As measured, Th3N4 (R-3m) has a = 3.871, c = 27.385 Å (Al4C3 type, 298 K, X-ray powder diffraction). At the HSE06+D3 level, Th3N4 (R-3m) shows a lattice parameter a of 3.834 Å and a cell parameter along the c axis of 26.846 Å. As measured, SrF2 (Fm-3m) has a = 5.8 Å (300 K). According to PBE+D3, cubic SrF₂ (Fm-3m) has a lattice parameter a of 5.817 Å. At the r2SCANh level, CsOH (Cmc21) shows a lattice parameter a of 4.321 Å, a b-axis lattice constant of 11.410 Å and a cell parameter along the c axis of 4.495 Å. At the HSE06+D3 level, BaPd(IO₃)₄ (P1) shows a lattice parameter a of 5.677 Å, a b-axis lattice constant of 7.231 Å, a cell parameter along the c axis of 7.967 Å, an α of 105.39 degrees, an angle between the a and c axes of 93.66 degrees and a γ of 112.49 degrees. In the lab, LuCo3 (R-3m) shows a = 4.955, c = 24.101 Å (PuNi3 type, X-ray diffraction). At the rVV10 level, LuCo3 (R-3m) shows a lattice parameter a of 4.945 Å and a cell parameter along the c axis of 24.176 Å. Measurements on La3LuSe6 (Pnnm) find a = 14.62, b = 17.574, c = 4.154 Å (193 K, diffraction, on the paper's own axes). At the RPBE level, La₃LuSe₆ (Pnnm) shows a lattice parameter a of 14.949 Å, a b-axis lattice constant of 17.992 Å and a cell parameter along the c axis of 4.234 Å. In the lab, Li2MoO4 (R-3) shows a = 14.318, c = 9.576 Å (150 K, diffraction). According to RPBE, phenacite-type Li₂MoO₄ has a lattice parameter a of 14.778 Å and a cell parameter along the c axis of 9.861 Å. Experiment gives TiPd (Pmma) a = 4.55 Å (powder, X-ray diffraction, on the paper's own axes). According to BEEF-vdW, orthorhombic TiPd martensite has a lattice parameter a of 4.612 Å, a b-axis lattice constant of 2.815 Å and a cell parameter along the c axis of 4.910 Å.